- tetragonal Ru2Sr5O9 (I4/mmm): r²SCAN (remark: the magnetic order is undecided) site magnetic moment (max.) 1.08 μ_B, saturation magnetization 0.00 T, unsigned degree of spin polarisation at E_F 0.00 %, energy of the lowest non-ferromagnetic order relative to the ferromagnetic state -1 meV per magnetic atom
- rhombohedral ZnGd2As2O (R-3m): LAK site magnetic moment (max.) 7.02 μ_B, saturation magnetization 0.00 T, energy of the lowest non-ferromagnetic order relative to the ferromagnetic state -7 meV per magnetic atom
- cubic NiFe3 (Pm-3n): r²SCAN site magnetic moment (max.) 2.89 μ_B, saturation magnetization 2.29 T, unsigned degree of spin polarisation at E_F 65 %, energy of the lowest non-ferromagnetic order relative to the ferromagnetic state 215 meV per magnetic atom
- tetragonal Mn2LaGe2 (I4/mmm): r²SCAN site magnetic moment (max.) 3.72 μ_B, saturation magnetization 0.00 T, unsigned degree of spin polarisation at E_F 0.00 %, energy of the lowest non-ferromagnetic order relative to the ferromagnetic state -111 meV per magnetic atom; vs lab value: ordered moment = 3 μB (for Mn, 2 K, neutron diffraction), saturation moment per atom = 0.624 μB (single crystal, 10 K, SQUID magnetometry)
- tetragonal VNb3Zr4C4N4 (P4mm): r²SCAN site magnetic moment (max.) 1.26 μ_B, saturation magnetization 0.00 T, unsigned degree of spin polarisation at E_F 0.00 %, energy of the lowest non-ferromagnetic order relative to the ferromagnetic state -98 meV per magnetic atom
- cubic Ir2Sc2Ba3O12 (Pn-3m): r²SCAN site magnetic moment (max.) 1.06 μ_B, saturation magnetization 0.00 T, energy of the lowest non-ferromagnetic order relative to the ferromagnetic state -102 meV per magnetic atom
- orthorhombic NiV4B4 (Immm): r²SCAN (remark: the magnetic order is undecided) site magnetic moment (max.) 0.25 μ_B, saturation magnetization 0.00 T, unsigned degree of spin polarisation at E_F 0.00 %, energy of the lowest non-ferromagnetic order relative to the ferromagnetic state -1 meV per magnetic atom
- orthorhombic Mn5Sr6O16 (Cmce): r2SCAN+U site magnetic moment (max.) 2.53 μ_B, saturation magnetization 0.00 T, energy of the lowest non-ferromagnetic order relative to the ferromagnetic state -49 meV per magnetic atom
- rhombohedral VGaAgNa3O4 (R3m): r²SCAN site magnetic moment (max.) 1.57 μ_B, saturation magnetization 0.00 T, unsigned degree of spin polarisation at E_F 0.00 %, energy of the lowest non-ferromagnetic order relative to the ferromagnetic state -52 meV per magnetic atom
- orthorhombic CrMgLuO4 (Imma): r²SCAN site magnetic moment (max.) 2.42 μ_B, saturation magnetization 0.00 T, energy of the lowest non-ferromagnetic order relative to the ferromagnetic state -17 meV per magnetic atom
- triclinic MnNi3O6 (P-1): r2SCANh site magnetic moment (max.) 2.49 μ_B, saturation magnetization 0.13 T, energy of the lowest non-ferromagnetic order relative to the ferromagnetic state -57 meV per magnetic atom
- trigonal Mo3Na2CsO6 (P-3m1): r2SCAN+U site magnetic moment (max.) 1.81 μ_B, saturation magnetization 0.00 T, energy of the lowest non-ferromagnetic order relative to the ferromagnetic state -48.9 meV per magnetic atom